First-principles data

According to SCAN, rock-salt SrSe [Fm-3m] has an ωTO(Γ) of 141 cm⁻¹. In the lab, it shows a zone-centre TO phonon of 141 cm⁻¹.

At the DFT-r2SCAN level, Na2ZnGe2S6 [Cc] shows a lattice constant a of 7.296 Å, a unit-cell edge length b of 12.377 Å, a unit-cell parameter c of 11.535 Å and a ∠(a, c) of 100.56 degrees.

At the revPBE level, ZrO2 (zirconium dioxide) [P42/nmc] shows a formation energy from the elements of -3.20 eV/atom. Measurements on ZrO2 (phase not stated) find a formation enthalpy of -1084.4 kJ/mol.

At the r²SCAN+D3 level, brucite (magnesium hydroxide) shows a bulk modulus of 62 GPa. When it is measured, the bulk modulus is 39.6 GPa (brucite (CdI2-type, trigonal), 300 K, synchrotron powder X-ray diffraction under pressure).

According to LC-ωPBE, rhombohedral BiI3 [R-3] (on the r2SCAN+rVV10 structure) has a calculated lowest direct bandgap of 7.33 eV. Measurements on it find a smallest direct gap of 1.96 eV (single crystal, spectroscopic ellipsometry).

According to an optimally tuned hybrid with spin-orbit coupling, CdP4 [P21/c] (on the r2SCAN structure) has a calculated bandgap energy of 0.97 eV. As measured, it has a band gap of 0.91 eV.

According to DFT-PBE, gadolinium orthoferrite (GdFeO3) (remark: without LO-TO splitting) has an ω_max(Γ) of 542 cm⁻¹. As measured, it has a highest zone-centre phonon of 640.5 cm⁻¹ (powder, 80 K, Raman).

According to revPBE+D3, filled skutterudite LaRu4P12 has a formation energy from the elements of -0.83 eV/atom.